Computed values

r²SCAN predicts that a nanosheet of PbHgSe<sub>2</sub> (+0.75% in-plane biaxial strain) has a wavenumber of the lowest-lying optical phonon at the Brillouin zone centre (negative if imaginary) of 11.42 cm-1.
LDA gives Sr<sub>2</sub>FeNbO<sub>6</sub> (space group P4/mmm) (in the unit cell of Sr<sub>2</sub>AlNbO<sub>6</sub>) a density of electronic states g(E) within roughly 0.2 eV on either side of the Fermi level of 0.293 states/eV per atom, an electron spin polarization in an energy window around E<sub>F</sub> of -44.34 % and a largest on-site spin moment of 2.557 μ_B.
RPBE gives a sheet of MoTe2 an ionisation energy of 4.80 eV.
r²SCAN+rVV10 predicts that TaReSe<sub>3</sub>Te (space group P3m1) (remark: doubtful: it includes the strain energy of another functional's geometry) has a formation energy of -0.45 eV atom⁻¹.
PBE+D3(BJ) predicts that BiSbSe3 (space group R3m) has a wavenumber of the lowest-lying optical phonon at the Brillouin zone centre (negative if imaginary) of 48.47 cm-1.
GFN1-xTB (tight binding) gives bulk Janus 3R-MoSSe (uniaxial strain ε = +2% along [11-20]) a hole effective mass m<sub>h</sub>* harmonically averaged over directions of 1.120 mₑ, a strain energy per atom of 2.884 meV per atom and a longitudinal stress in uniaxial tension (+) or compression (−) of 2.421 GPa.
As measured, Si3N4 (Fd-3m) has a formation enthalpy of -776 kJ/mol (powder, oxide melt drop solution calorimetry). GGA-PBE gives gamma-Si<sub>3</sub>N<sub>4</sub> a formation energy of -0.95 eV atom⁻¹.
GGA-PBEsol predicts that HfZrGe<sub>2</sub>O<sub>8</sub> (space group Pm) has an atomic volume of 11.3 Å³ per atom.